Simulation summary

When CdSn5Se6 (space group Cmm2, no. 35) is calculated with rev-vdW-DF2, the volume per atom is 27.5 Å³ per atom. We ran MACE-MPA-0 (machine-learned potential) on MgCd2ZnO4 (space group P3m1, no. 156) (remark: without LO-TO splitting) and found that its ω_max(Γ) is 541 cm-1. When HfPbGeSiO8 (space group P-1, no. 2) is calculated with PET-MAD-S 1.6 (machine-learned potential), the volume per atom is 10.8 Å³ per atom. When SnBi5 (space group P-62m) is calculated with GGA-PBEsol, the formation energy from the elements is 0.08 eV per atom. When HfTi4N5 (space group I4/m, no. 87) (-1.5% biaxial strain in the (100) plane) is calculated with PET-OMat-S (machine-learned potential), the volume per atom is 9.9 Å³ per atom. When SnPtS2Se2 (space group P3m1, no. 156) (+1.12% shear strain between [11-20] and [0001]) is calculated with HSE, the computed electronic band gap is 0.46 eV. When YRu3Si2 (space group P6/mmm, no. 191) (-1.5% biaxial strain in the (10-10) plane) is calculated with PET-MAD-S 1.6 (machine-learned potential), the total energy per atom referenced to zero strain is 7.645 meV atom⁻¹ and the direction-averaged in-plane stress σ_ip (positive for tension) is -5.220 GPa. When MgCd7S6Se2 (space group P3m1) is calculated with DFT-LDA, the hole effective mass (harmonic mean over directions) is 0.279 m_e. When brannerite-type ZnV2O6 is calculated with HSE, the computed electronic band gap is 3.58 eV. When ZnV2O6 (C2/m) is measured, the band gap is 2.09 eV (powder, diffuse reflectance). We ran GGA-PBEsol on chalcopyrite-type NaPN2 (-0.8% biaxial strain in the (001) plane) and found that its electron effective mass is 0.81 m_e. We ran GGA-PBEsol on Co3PtGeSi3 (space group Pm, no. 6) (on the lattice of Co3NiGeSi3) and found that its average nearest-neighbor distance ⟨d_NN⟩ is 2.251 Å and its average of the 10 shortest interatomic distances from the Pt site is 2.538 Å. When HfSnS4 (space group P-4m2) is calculated with SCAN (remark: doubtful), the DOS within ~0.2 eV of E_F is 0.065 states/eV per atom.